Computed values

crystal, symmetry, case, experiment, functional, effective mass of electrons [m₀]
CdZnS2, "R3m, no. 160", -, -, r²SCAN, 0.17
SiGeS2Se2, "C2/m, no. 12", superlattice period 1 + 1, -, SCAN+rVV10, 0.81
zinc-blende ZnS, "F-43m, no. 216", -, electron mass 0.2 m_e (infrared cyclotron resonance in pulsed fields), PBEsol, 0.17
Sr3MgSe2S2, "P4mm, no. 99", superlattice period 4 + 4, -, GLLB-SC, 0.46